Calculations on the (110) surface of zinc-blende GaN (F-43m) (6.4 Å film) with PBE yield a mean distance to the nearest neighbour of 1.905 Å, a distance between the film's outermost nuclei of 4.889 Å and a shortest distance between two atoms of 1.864 Å.
With r2SCAN, we obtain for the (010) surface plane of orthorhombic Ti2HfCN2 (#71) (film thickness 8.8 Å) a mean distance to the nearest neighbour of 2.111 Å, a distance between the film's outermost nuclei of 6.680 Å and a shortest distance between two atoms of 2.016 Å.
With LDA+U, we obtain for the (001) surface plane of cubic molybdenum(IV) oxide (#227) (film thickness 8.1 Å) a theoretical band gap of 0.36 eV.
Calculations on Sn2SiGeO8 (Immm) with PBEsol yield a volume of 10.3 Å³/atom.
Calculations on monoclinic TiSi2O6 (#5) with LDA yield a highest zone-centre vibration of the computed cell of 1073 cm⁻¹ and an energy of mixing from SiO2 and TiO2 in the P3121 structure of -1.054 meV/atom.
Calculations on In_i (q = 0) in tetragonal InAl2P3 (#119) (30-atom simulation cell, with respect to the elemental phases) with LDA yield a formation energy of 4.11 eV.
With LDA, we obtain for α-Ti (P63/mmc) a density of states within about 0.2 eV of the Fermi level of 1.089 states/eV per atom and a mean Fermi velocity of 2.721 10⁵ m/s.
Calculations on the (100) surface of MgSiO3 (C2/m) (10.3 Å film) with PBEsol yield a surface energy of 1.12 J/m2.
Calculations on the (110) surface plane of orthorhombic ordered Hf0.5Ti0.5GeSi (#22) (film thickness 4.3 Å) with PBEsol yield a surface energy of 1.49 J/m2.
With PBE+D3(BJ), we obtain for a sheet of monoclinic ordered In0.75Ga0.25Se (#8) (thickness 1 layer) a formation energy of -0.42 eV/atom.
With GLLB-SC, we obtain for the (100) surface plane of tetragonal ZrOSe (#129) (film thickness 9.1 Å) a theoretical band gap of 2.05 eV.
With RPBE, we obtain for Te_Sb in trigonal ordered InP0.5Sb0.5 (#156) (biaxial ε∥ = +0.5% on (0001), doping level 1/9) (remark: doubtful: it includes the strain energy of another functional's geometry) a substitution energy of -0.03 eV.
Calculations on the (100) surface plane of monoclinic WTi5C6 (#12) (film thickness 6.4 Å) with LDA yield a work function of 4.34 eV.
With PBE+D3, we obtain for Cs_K (q = 0) in tetragonal ordered Cs0.5K0.5HF2 (#97) (biaxial ε∥ = -1.5% on (001), 32 atoms/cell) a theoretical widest gap near the Fermi level of 6.765 eV and a theoretical gap between filled and empty levels of 6.765 eV.
With PBEsol, we obtain for triclinic CdMgZnO3 (#1) a formation energy of -1.69 eV/atom.
Calculations on monoclinic MoCrSiGe (#4) with PBE yield a spin polarisation near the Fermi level of 18.60 % and a largest spin moment on one atom of 1.430 μB.
Calculations on tetragonal SiV2MoO10 (#81) with PET-MAD-S 1.6+D3(BJ) (machine-learned potential) (remark: without LO-TO splitting) yield a highest zone-center phonon frequency of 1031 cm-1.
With PBE, we obtain for V_Co (q = 0) (next to 4 Fe and 4 Si) in tetragonal MnFe2Co6Si3 (#139) (24 atoms per supercell) a net spin moment of the cell of 30.47 μB and a largest spin moment on one atom of 3.022 μB.
Calculations on the (101) surface plane of tetragonal RuCuAl4 (#123) (film thickness 6.7 Å) with r2SCAN (remark: doubtful: it includes the strain energy of another functional's geometry) yield a surface energy of 1.35 J/m2.
Calculations on the (001) surface plane of B1 scandium(III) nitride (film thickness 6.8 Å) with PBE yield a theoretical band gap of 0.19 eV. In the lab, bulk ScN (rock salt, Fm-3m) shows a band gap of 1.2 eV (ARPES).
Calculations on rhombohedral Cd2Hg5Te7 (#160) with PET-OMat-S (machine-learned potential) yield a formation energy of -0.24 eV/atom.
With r2SCAN, we obtain for Se_Br (3-fold site) in rhombohedral Y2CdP2Br2 (#160) (doped with 12.5% selenium) a lattice constant a of 8.207 Å, a lattice constant c of 20.93 Å, a mean distance from the doped site to its 3 nearest neighbours of 2.861 Å and a change in volume per atom of -1.251 %.
With PBE, we obtain for a sheet of monoclinic ordered WS0.5Se1.5 (#10) (thickness of 2 layers) a theoretical band gap of 1.15 eV.
With PBE, we obtain for BaCaPb2Ti4O12 (Amm2) a mean electronic relative permittivity of 5.500 and a long-wavelength refractive index (mean over directions) of 2.345.